Calculated properties

Calculations on C$_{6}$N$_{4}$OSe$_{4}$ in Cm, No. 8 with HSE06+D3 yield a calculated minimum vertical gap between the valence and conduction bands of 1.42 eV, a volumetric mass density of 3.26 g/cm^3 and a decomposition energy ΔE$_{d}$ (compound minus competing phases) of 551 meV/atom.
Calculations on Ba$_{3}$O$_{3}$Sr in P2$_{1}$/m, No. 11 with DFT-r2SCAN yield a formation energy per atom of -2.21 eV per atom.
Calculations on Li$_{7}$P$_{3}$S$_{11}$ in P$\bar{1}$, No. 2 with r2SCANh yield a V/N of 20.2 Å³/atom. Experimentally, it has a volume of 19.75 Å³/atom (diffraction).
Calculations on CoN$_{4}$TaZn$_{3}$ in P1, No. 1 with DFT-r2SCAN yield a formation energy per atom of -0.38 eV per atom.
With r2SCAN+rVV10, we obtain for CrP2N5 in P1 (remark: the magnetic order is undecided) a total magnetic moment per atom of 0.38 μ_B/atom.
With DFT-r2SCAN, we obtain for a (110)-oriented AgNaO$_{2}$Sb$_{2}$Th$_{2}$ surface in P$\bar{4}$m2, No. 115 a surface energy γ of 0.78 J/m².
Calculations on CsTaS4 in Cm with DFT-HSE06 yield a calculated E$_{gap}$ of 2.12 eV.
Calculations on MoRe2Os5C2 in P-6m2 with DFT-r2SCAN yield a calculated E$_{gap}$ of 0.00 eV.